Computed values

When a sheet of SnSi2C3 (Imm2) (1 layer) is calculated with PET-MAD-S 1.6 (machine-learned potential) (remark: doubtful: it includes the strain energy of another functional's geometry), the E_form is 0.56 eV per atom.

We ran PBEsol on a neutral cobalt-on-niobium antisite in Co4NbTi (F-43m, #216) (24-atom cell, chemical potentials of the pure elements) and found that its E_form is 1.01 eV.

We ran LDA (VWN)+U on a 2D slab of CdCl2-type cobalt(II) chloride (2-layer stack) and found that its net spin moment is 1.00 μ_B/atom.

When a (0 0 1) slab of α-cristobalite silicon dioxide (P4_12_12, #92) (8.9 Å slab) is calculated with r2SCAN, the electron affinity χ is 4.30 eV. When SiO2 (amorphous) is measured, the electron affinity is 0.9 eV (298 K).

When a (0001) slab of hcp lutetium (10.7 Å slab) is calculated with PBE, the surface energy σ is 1.17 J m-2.

When a 2D slab of GaInS2 (R3m, #160) (2-layer stack) is calculated with PBE0@PBE (remark: doubtful), the valence band maximum below the vacuum level is 6.50 eV.

We ran PBEsol on a (1 1 0) slab of AlCoCu (F-43m, #216) (3.9 Å slab) and found that its surface energy σ is 1.43 J m-2.

We ran PET-OMAD-S (machine-learned potential) on In2N5Sc3 (C2/m, #12) (remark: without LO-TO splitting) and found that its highest-frequency Γ mode without LO–TO splitting is 574 cm^-1.

We ran PBE+D3(BJ) on a 2D slab of O1-cobalt dioxide (2-layer stack) and found that its DOS within ~0.2 eV of E_F is 0.750 states/eV per atom, its DOS spin polarization near E_F is -78.83 % and its maximum atom-resolved spin moment is 0.743 μB.

We ran WC on a (11-20) slab of SSn2Te (R-3m, #166) (8.5 Å slab) (remark: doubtful: it includes the strain energy of another functional's geometry) and found that its surface energy σ is 0.28 J m-2.

We ran PBE on a (1 0 0) slab of AsCo2Ga (P2_1, #4) (9.3 Å slab) and found that its surface energy σ is 1.57 J m-2.

We ran PBEsol on a 2D slab of GeS2SnTe2 and found that its DOS within ~0.4 eV of E_F is 0.466 states/eV per atom.

When a neutral bismuth-site vacancy (site 2 of 3) in Bi4BrCl3O4 (Amm2, #38) (24-atom cell, chemical potentials of the pure elements) is calculated with PBE (remark: doubtful), the E_form is 6.80 eV.

When the (110) surface of HfTaC2 (P4/mmm) (6.8 Å film) is calculated with BLYP, the DOS within ~0.2 eV of E_F is 0.277 states/eV per atom.

When a (0 1 0) slab of Al2As5GaIn2 (Cm, #8) (8.3 Å slab) is calculated with PBEsol, the ⟨d_NN⟩ is 2.479 Å, the slab thickness between the outermost nuclei is 6.923 Å and the shortest interatomic contact is 2.421 Å.

We ran PBEsol on a (0001) thin film of metallic lead (around 15 Å in thickness) and found that its a-axis length is 3.441 Å, its ⟨d_NN⟩ is 3.428 Å and its thickness d from the bottommost to the topmost atom is 11.51 Å.

We ran SevenNet-0 (machine-learned potential) on O4TiV (P-42_1m, #113) (remark: without LO-TO splitting) and found that its highest-frequency Γ mode without LO–TO splitting is 702 cm^-1.

When Hf3S4Se2 (C2/m, #12) is calculated with PBE+D3(BJ), the average nearest-neighbor distance around Hf (CN = 6) is 2.584 Å.

We ran HSEsol on a (1 1 0) slab of zinc blende cadmium sulphide (F-43m, #216) (4.1 Å slab) and found that its theoretical direct band gap is 3.042 eV. In the lab, bulk CdS (F-43m) shows a band gap of 2.5 eV.

We ran PBEsol on a (1 0 1) slab of Ni2S2Tl (I4/mmm, #139) (7.1 Å slab) and found that its ⟨d_NN⟩ is 2.297 Å, its slab thickness between the outermost nuclei is 6.256 Å and its shortest interatomic contact is 2.088 Å.

We ran PBE on fcc iron (Fm-3m, #225) (remark: not the ground state) and found that its net spin moment is 1.02 μ_B/atom. When Fe (fcc, Fm-3m) is measured, the saturation moment per atom is 2.5 μB (film, metastable fcc, epitaxial, high-spin, lattice constant 3.65 A).

We ran PBE on sulphur (P3_221, #154) (remark: doubtful) and found that its a-axis length is 5.087 Å.

When a (11-20) slab of MgO2Zn (P3m1, #156) (6.6 Å slab) is calculated with WC (remark: doubtful: it includes the strain energy of another functional's geometry), the surface energy σ is 1.36 J m-2.

We ran PBEsol on CdO2Zn (R3m, #160) and found that its a-axis length is 3.359 Å and its cell parameter along the c axis is 17.01 Å.